NaSbSeTe (P3m1) by HSE → calculated band gap 0.6 eV
zinc silicon nitride (R3m, rhombohedral) by HSE06@PBE → calculated band gap 2.1 eV
BaCd<sub>2</sub>P<sub>2</sub> (P-3m1, trigonal), at a pressure of 6 GPa by HSE06@PBE → calculated band gap 1.5 eV [experimental value: BaCd2P2 (P-3m1) at ambient pressure: band gap = 1.46 eV (powder, photoluminescence)]
CdSc<sub>2</sub>S<sub>4</sub> (Aem2, orthorhombic) by HSE → calculated band gap 3.2 eV [experimental value: CdSc2S4 (spinel, Fd-3m): optical gap = 2.3 eV (optical absorption)]
Zn4SSe2Te (P3m1), +2.4% biaxial strain in the (0001) plane by HSE06@PBE → calculated band gap 1.2 eV
Ge<sub>5</sub>C<sub>3</sub> (P-43m, cubic) by PBEsol0 → calculated band gap 0.0 eV
Si<sub>7</sub>Ge (P-43m, cubic) by HSE06@PBE → calculated band gap 1.0 eV
ScGe2SbSe5, sheet by GGA-PBE → calculated band gap 0.8 eV
HfZrTi<sub>2</sub>O<sub>8</sub> (C222, orthorhombic) by revPBE → calculated band gap 2.3 eV
InGaAl2As3Sb (P21) by DFT-LDA → calculated band gap 0.5 eV
CsCl-type rubidium iodide (Pm-3m, cubic) by GW (G₀W₀@PBE) → calculated band gap 5.2 eV [experimental value: RbI (rocksalt, Fm-3m): band gap = 6.1 eV]
Rb<sub>2</sub>PdTe<sub>2</sub> (Immm, orthorhombic), +3% equibiaxial strain in (001) by HSE06@PBE → calculated band gap 0.9 eV
ZrWGe (P3m1, trigonal) by GGA-PBE → calculated band gap 0.0 eV
VTiNbO6 (Cm), +3% biaxial strain in the (001) plane, other dimensions held by GGA-PBE (remark: doubtful: the gap is so narrow that the bands may be crossed or inverted) → calculated band gap 0.1 eV
K<sub>6</sub>BiAs (P4/mmm, tetragonal) by GGA-PBE → calculated band gap 0.3 eV
SnSi3O8 (C2/m), +0.5% biaxial strain in the (100) plane by HSE06@PBE → calculated band gap 5.4 eV
Na<sub>3</sub>AgH<sub>4</sub>O<sub>4</sub> (Cm, monoclinic), -1.5% strain applied along the [010] axis by GGA-PBEsol → calculated band gap 1.0 eV
Al<sub>3</sub>GaO<sub>6</sub> (R3, rhombohedral), at a pressure of 8 GPa by DFT-LDA → calculated band gap 5.2 eV [experimental value: Al3GaO6 (alloy, R-3c): band gap = 7.88 eV (film, XPS energy-loss onset)]
CdZnS<sub>2</sub> (R3m, rhombohedral), -1.6% strain applied along the [0001] axis by r²SCAN → calculated band gap 1.9 eV
Zr<sub>2</sub>STe<sub>3</sub> (P-3m1, trigonal) by rev-vdW-DF2 → calculated band gap 0.0 eV
Ta<sub>6</sub>PtPd (P4/mmm, tetragonal) by r²SCAN → calculated band gap 0.0 eV
Cd7ZnS8 (P3m1), +0.8% biaxial strain in the (11-20) plane by HSE06@PBE → calculated band gap 2.1 eV
RhRu<sub>2</sub>Al<sub>3</sub> (P-3m1, trigonal) by GGA-PBE → calculated band gap 0.0 eV
Mg<sub>2</sub>SnTiO<sub>6</sub> (Pmm2, orthorhombic) by r²SCAN → calculated band gap 3.0 eV